{"formula": "(001)-oriented intermetallic WMo2 surface", "sg": "I4/mmm, #139", "case": "4.7 Å film", "xc": "GGA-PBEsol", "surface energy γ [J m⁻²]": 3.79}
{"formula": "rock-salt ZrN", "sg": "Fm-3m, #225", "case": "P_N, 1 in 16", "xc": "GGA-PBE", "remark": "doubtful: it includes the strain energy of another functional's geometry", "ΔE_sub [eV]": 3.04}
{"formula": "(11-20)-oriented intermetallic NiCu3 surface", "sg": "R-3m, #166", "case": "6.2 Å film", "xc": "r²SCAN", "remark": "doubtful: it includes the strain energy of another functional's geometry", "surface energy γ [J m⁻²]": 2.05}
{"formula": "yttrium indium nitride (YIn2N3)", "sg": "Immm, #71", "case": "(010)-oriented surface, 9.6 Å film", "xc": "PET-OMAD-S+D3(BJ) (machine-learned potential)", "surface energy γ [J m⁻²]": 1.39}
{"formula": "(001)-oriented FeB-type TiSi surface", "case": "10.0 Å film", "xc": "r²SCAN", "DOS near E_F (about ±0.2 eV) [states/eV per atom]": 0.770}
{"formula": "ordered Sn0.5Ge0.5SSe", "sg": "C2, #5", "xc": "GLLB-SC", "m_e* [m₀]": 0.32}
{"formula": "HfSeTe", "sg": "P2/m, #10", "xc": "PBE+D3(BJ)", "mean atomic volume [Å^3/atom]": 26.6}
{"formula": "Cd2AsBr", "sg": "P3m1", "case": "(11-20) surface, 6.7 Å film", "xc": "HSE06", "electron affinity (EA) [eV]": 3.80}
{"formula": "Si3Ge2Sn", "sg": "P3m1, #156", "case": "H_i (q = 0), under +1% of biaxial strain in the (0001) plane (on the ordered crystal's own axes), 24-atom cell", "xc": "GGA-PBEsol", "maximum host-atom displacement Δr_max [Å]": 0.448}
{"formula": "NaIO2F2", "sg": "Cmcm, #63", "case": "Cd_Na, 1 in 4", "xc": "r²SCAN", "remark": "doubtful", "net spin magnetic moment per cell [Bohr magnetons]": 1.001}
{"formula": "zinc-blende AlSb", "case": "Va_Al (q = 0), 32-atom cell", "xc": "vdW-DF", "remark": "doubtful", "net spin magnetic moment per cell [Bohr magnetons]": 0.315, "highest spin magnetic moment among all atomic sites [Bohr magnetons]": 0.017}
{"formula": "Na3AuO", "sg": "Pm-3m", "xc": "GGA-PBE", "hole effective mass m_h* harmonically averaged over directions [m₀]": 0.662}
{"formula": "indium antimonide (InSb)", "sg": "I-4m2, #119", "experiment": "InSb (F-43m): volume 33.98 Å³/atom (diffraction)", "xc": "r²SCAN", "mean atomic volume [Å^3/atom]": 35.4}
{"formula": "zinc-blende GaSb", "sg": "F-43m, #216", "experiment": "a = 6.094 Å (cubic, 298 K)", "xc": "GGA-PBEsol", "a-axis length [Å]": 6.111}
{"formula": "intermetallic Mo3Ni2", "sg": "C2/m, #12", "xc": "EAM (force field)", "bulk modulus B_0 [GPa]": 157}
{"formula": "chalcopyrite MgSiN2", "sg": "I-42d, #122", "case": "Mg_Si (q = 0), 32-atom cell, from the pure elements", "xc": "LDA", "remark": "doubtful: it includes the strain energy of another functional's geometry", "formation enthalpy [eV]": 6.36}